Compound, Space group, System, measured, Functional, Remark, Result
orthorhombic Fe3Mn, Pmm2, under biaxial strain of -0.8% in the (010) plane, -, PW91, -, cell volume per atom 10 Å³ per atom
hexagonal SnAl, P-6m2, -1.5% [0001] uniaxial strain, -, LDA, doubtful, ΔE vs. the undeformed cell 2.412 meV atom⁻¹
hexagonal Mn2Lu3C6, P63/m, -, -, PBE, -, enthalpy of formation -0.3 eV atom⁻¹
NaSbSeTe, -, nanosheet, -, PBEsol, -, enthalpy of formation -0.5 eV atom⁻¹
A15 PtV3, Pm-3n, -, volume = 13.89 Å³/atom (diffraction), SevenNet-0 (machine-learned potential), -, cell volume per atom 14 Å³ per atom
monoclinic ordered Hf0.5Zr0.5S2, C2/m, "C2/m-type order, 67% pairs of dissimilar atoms", -, PET-OMat-S+D3(BJ) (machine-learned potential), -, cell volume per atom 22 Å³ per atom
cubic W2NaO4, Fd-3m, -, -, PBEsol, "doubtful: the cells may be in different spin or electronic states, so their differences needn't come from the stated change", N(E) within ~0.4 eV of EF 0.679 states/eV per atom
cubic AlMoTi2, Fm-3m, -, -, PET-OMAD-S (machine-learned potential), without LO-TO splitting, maximum zone-center phonon frequency (no LO-TO splitting) 343 cm⁻¹
monoclinic ordered Ge0.25Si0.75O2, C2/m, -, -, PBEsol, -, me* 0.44 mₑ
Cd3STe2, Cm, +2.4% biaxial strain in the (001) plane, -, LDA, doubtful: the gap is so narrow that the bands may be crossed or inverted, computed E_gap 0.0 eV
hexagonal ordered W0.25Mo0.75S2, P-6m2, -, -, PET-OMAD-S+D3(BJ) (machine-learned potential), -, elastic tensor component C44 26.27 GPa; Poisson's ratio (Hill) 0.237
SnSi3O8, C2/m, -, -, WC, -, cell volume per atom 9 Å³ per atom
tetragonal ordered Cd0.5Hg0.5BrI, P-4m2, "+3% equibiaxial strain in (001), other strain components zero", -, PBE+D3(BJ), -, ΔE vs. the undeformed cell 6.406 meV atom⁻¹; average in-plane stress (tensile positive) 0.944 GPa
D022 Al3Nb, I4/mmm, +2.4% [001] uniaxial strain, -, SevenNet-0 (machine-learned potential), -, cell volume per atom 16 Å³ per atom
trigonal ordered GaTe0.5Se0.25S0.25, P3m1, -, -, LDA, -, computed E_gap 0.4 eV
monoclinic ordered Hf0.5Zr0.5O2, Pc, under biaxial strain of +0.5% in the (001) plane, -, HSE06@PBE, -, computed E_gap 5.9 eV
Al4GaP7N12, P3m1, -, -, PBEsol, -, N(E) within ~0.4 eV of EF 0.171 states/eV per atom
TiZn, P-6m2, -, -, r2SCAN, doubtful: it includes the strain energy of another functional's geometry, enthalpy of formation 0.0 eV atom⁻¹
cubic Ru4LaP12, Im-3, under biaxial strain of -2.4% in the (111) plane, -, PBEsol, -, N(E) within ~0.4 eV of EF 0.194 states/eV per atom; ΔE vs. the undeformed cell 20.60 meV atom⁻¹; average in-plane stress (tensile positive) -9.291 GPa
trigonal ReMo2NbS8, P3m1, -, -, PBE+D3(BJ), -, enthalpy of formation -0.9 eV atom⁻¹
InB5N6, P-62m, -, -, rev-vdW-DF2, doubtful, directional harmonic mean hole mass ⟨1/mh*⟩⁻¹ 0.752 mₑ
monoclinic Al5CuNi2Ru2, P2/m, -2.4% [001] uniaxial strain, -, PBE, -, computed E_gap 0.0 eV
rhombohedral Al2NP, R3m, -, -, PET-OMat-S+D3(BJ) (machine-learned potential), without LO-TO splitting, maximum zone-center phonon frequency (no LO-TO splitting) 651 cm⁻¹
rhombohedral ordered PbHg3Se0.5S0.5Te3, R3m, -, -, LDA, doubtful: it includes the strain energy of another functional's geometry, enthalpy of formation -0.1 eV atom⁻¹